At the SG4 level, monoclinic Sr-Ag-In compound SrAgIn (C2/m, no. 12) (remark: doubtful: it includes the strain energy of another functional's geometry) shows a formation energy of -0.34 eV/atom. At the DFT (PBEsol) level, KNa2SbSe3S (Cm) shows an electron effective mass of 0.66 m_e. At the r2SCAN+D3(BJ) level, TlSbS3 (Cmc21) shows a volume of 24.3 Å³/atom. According to DFT (PBEsol), Ba2LuFeO6 (Fm-3m) (remark: not the ground state) has a bulk modulus of 155 GPa. At the G0W0+BSE level, wolframite-type ScTaO$_{4}$ (P2/c, no. 13) (uniaxial [010] strain of -3%, laterally clamped) shows a binding energy of the lowest direct exciton of 0.683 eV and a refractive index at 589 nm with excitons of 2.209. According to r2SCAN meta-GGA, triclinic Lu$_{2}$Nb$_{2}$S$_{3}$O$_{5}$ (P1, no. 1) has a density of 6.293 g/cm³, a mean distance to the nearest neighbour of 2.083 Å, a lattice constant a of 5.354 Å, a lattice constant b of 6.022 Å, a lattice constant c of 6.505 Å and a mean distance from O to its nearest neighbour of 1.929 Å. According to AM05, cubic BaO$_{2}$ (barium oxide) (Pa$\bar{3}$, no. 205) has a calculated smallest direct gap of 2.542 eV. According to DFT (PBEsol), triclinic ZnScGaSe$_{3}$Te (P1, no. 1) has a static dielectric constant of 11.5. At the vdW-DF2 level, BiGeTe2 (R-3m) shows a density of states within about 0.2 eV of the Fermi level of 0.866 states/eV per atom and a mean Fermi velocity of 6.991 10⁵ m/s. According to r2SCAN meta-GGA, trigonal SnPb$_{5}$Te$_{6}$ (tin lead telluride) (P$\bar{3}$1m, no. 162) has a volume of 35.1 Å³/atom. At the MACE-MPA-0 (machine-learned potential) level, KZn2AlO4 (I-42m, tetragonal) shows a volume of 13.1 Å³/atom. At the PET-OMat-S (machine-learned potential) level, rhombohedral GeSiC$_{2}$ (R3m, no. 160) (+2.4% shear, axes [1$\bar{1}$00] and [0001]) shows an energy relative to the unstrained cell of 2.298 meV/atom and a shear stress of 2.654 GPa. According to HSE06 hybrid DFT, orthorhombic HgCdZn$_{2}$Se$_{4}$ (mercury cadmium zinc selenide) (Pmm2, no. 25) has a calculated smallest direct gap of 1.270 eV. At the PET-OMAD-S (machine-learned potential) level, rhombohedral Sb$_{3}$Se$_{2}$ (R$\bar{3}$m, no. 166) shows a volume of 26.8 Å³/atom. According to HSE06 hybrid DFT, orthorhombic Lu$_{4}$Se$_{3}$O$_{4}$ (Amm2, no. 38) has a formation energy of -2.92 eV/atom. At the optPBE-vdW level, Pt2CuAl (P4/mmm) (remark: without LO-TO splitting) shows a highest zone-center phonon of 234 cm-1. According to MS-PBEl, tetragonal Fe-Ni-Au compound Fe$_{2}$Ni$_{3}$Au (P4/mmm, no. 123) (cell parameters taken from Fe$_{2}$Ni$_{3}$Cu) has a density of states within about 0.2 eV of the Fermi level of 0.590 states/eV per atom, a spin polarisation near the Fermi level of -51.10 % and a largest spin moment on one atom of 2.680 μB. At the PET-OMat-S (machine-learned potential) level, CaMg2P2 (P-3m1) shows a bulk modulus of 57 GPa. According to HSE06 hybrid DFT, α-V2O5 (Pmmn) (remark: doubtful: it relaxed to a cell whose proportions differ from the given one's by over 8%; without LO-TO splitting) has a highest zone-center phonon of 1138 cm-1. In the lab, it shows a highest zone-centre phonon of 996 cm⁻¹ (layered V2O5 (PDF 41-1426), powder, operando Raman spectroscopy). At the r2SCAN meta-GGA level, Sr2TiAlO6 (Fm-3m, cubic) shows a resistivity at 300 K of 30.5 μΩ cm. At the SevenNet-0 (machine-learned potential) level, rhombohedral Mg$_{2}$Cd$_{3}$Se$_{3}$Te$_{2}$ (R3m, no. 160) (uniaxial [0001] strain of -3.6%, laterally clamped) shows an energy relative to the unstrained cell of 8.620 meV/atom and a uniaxial stress, positive in tension of -2.512 GPa. According to r2SCAN meta-GGA, rhombohedral Cu$_{2}$YBiO$_{6}$ (copper yttrium bismuth oxide) (R3, no. 146) (remark: doubtful) has a volume of 11.2 Å³/atom. According to SCAN, trigonal RbNaZrF$_{6}$ (rubidium sodium zirconium fluoride) (P312, no. 149) has an electron effective mass of 1.73 m_e. At the DFT (PBEsol) level, hexagonal Sc-Zr-Al compound ScZr$_{2}$Al$_{6}$ (P6/mmm, no. 191) shows a lowest optical phonon at the zone centre (negative if imaginary) of 131.6 cm⁻¹. At the DFT (PBEsol) level, rhombohedral LaBiGa$_{2}$O$_{6}$ (lanthanum bismuth gallium oxide) (R3, no. 146) shows a lowest optical phonon at the zone centre (negative if imaginary) of 89.69 cm⁻¹. At the PET-MAD-S 1.6 (machine-learned potential) level, rhombohedral GaAl$_{3}$N$_{4}$ (gallium aluminum nitride) (R$\bar{3}$m, no. 166) (-3% (0001) biaxial strain) shows an energy relative to the unstrained cell of 33.49 meV/atom and a mean in-plane stress, positive in tension of -22.37 GPa. At the AFQMC level, rhombohedral AuSiAs (R3m, no. 160) shows a cohesive energy of 3.833 eV/atom. According to r2SCAN meta-GGA, trigonal BaSrCa$_{2}$O$_{2}$Te$_{2}$ (P3m1, no. 156) (+1.2% (0001) biaxial strain) has a static dielectric constant of 13.1. According to DFT (PBEsol), triclinic Zn$_{4}$CdS$_{3}$Te$_{2}$ (P1, no. 1) has a hole mass (harmonic mean over directions) of 0.278 m_e, a shear modulus (Hill average) of 26.14 GPa, a Young's modulus (Hill average) of 68.74 GPa, a highest zone-centre vibration of the computed cell of 306.6 cm⁻¹, an energy of mixing from Zn5S3Te2 and Cd5S3Te2 in the C2 structure of 6.347 meV/atom and a Poisson's ratio (Hill average) of 0.315. According to LAK, Ru2ZrN (Cmmm) (remark: doubtful) has a mean Fermi velocity of 3.647 10⁵ m/s. At the RS-DDH level, trigonal Al$_{3}$PAs$_{2}$ (P3m1, no. 156) (at 3 GPa) shows a calculated band gap of 1.96 eV. According to DFT (PBEsol), Cu2MnGeS4 (I-4) has a transverse speed of sound in a polycrystal of 2.579 km/s and an elastic Debye temperature of 327.0 K.